Simulation summary

r2SCAN run on chalcopyrite copper indium disulfide (space group I-42d, No. 122), spin polarization neglected finished: volume = 21 Å³ per atom [experiment: CuInS2 (I-42d): volume = 21.04 Å³/atom (diffraction)]
r2SCAN run on Ta2Ni3Ru3 (space group Pmmm, No. 47) finished: volume = 13 Å³ per atom
r2SCAN run on FeHf15N8 (space group Imm2) finished: volume = 15 Å³ per atom
r2SCAN run on Ba2Ga3Sn (space group Fmmm) finished: volume = 30 Å³ per atom
HSE06 run on CaAl2Si2-type BaCd2As2 finished: volume = 28 Å³ per atom
PBEsol run on HfNbC (space group Pmn21, No. 31) finished: volume = 15 Å³ per atom
r2SCAN run on Sr2ZnAl3 (space group Cm, No. 8) finished: volume = 25 Å³ per atom
r2SCAN run on PdAg2 (space group C2/m, No. 12) finished: volume = 16 Å³ per atom
PBEsol run on Zr2TaGe2 (space group P4/mbm, No. 127) finished: volume = 18 Å³ per atom
r2SCAN+rVV10 run on ThOs2SiC (space group Cmcm, No. 63) finished: volume = 16 Å³ per atom
r2SCAN run on BaGaH5 (space group Pmn21, No. 31) finished: volume = 14 Å³ per atom
r2SCAN run on C14 Laves phase TaV2 finished: volume = 15 Å³ per atom [experiment: TaV2 (Fd-3m): volume = 15.29 Å³/atom (diffraction)]
r2SCAN+rVV10 run on Mg4TeSe3 (space group P-43m, No. 215) finished: volume = 28 Å³ per atom
r2SCAN run on VIr2 (space group P4/mmm) finished: volume = 14 Å³ per atom
r2SCAN+rVV10 run on AgGa5Se8 (space group P-42m, No. 111) finished: volume = 24 Å³ per atom
r2SCAN+rVV10 run on CuHg3Cd8Te12 (space group P1, No. 1) finished: volume = 34 Å³ per atom